First-principles data

| Compound | Symmetry | Case | Functional | Calculated band gap [eV] | experiment |
|---|---|---|---|---|---|
| Ti3SeS | Cmcm | in the Zr3SeS lattice | HSE | 0.00 | - |
| ordered In0.8Ga0.2As | Imm2 | uniaxially strained by -3% along [100], zero transverse strain | HSE12s | 0.61 | In0.8Ga0.2As (alloy, zinc blende, F-43m): band gap = 0.51 eV (film, 300 K, photoluminescence) |
| Zn2MgO3 | I4/mmm | +2.25% equibiaxial strain in (001), other strain components zero | DD-RSH-CAM | 4.40 | Zn2MgO3 (alloy, P63mc): band gap = 3.99 eV (film, optical transmission) |
| CrMgBr6 | R-3 | - | LDA | 0.00 | - |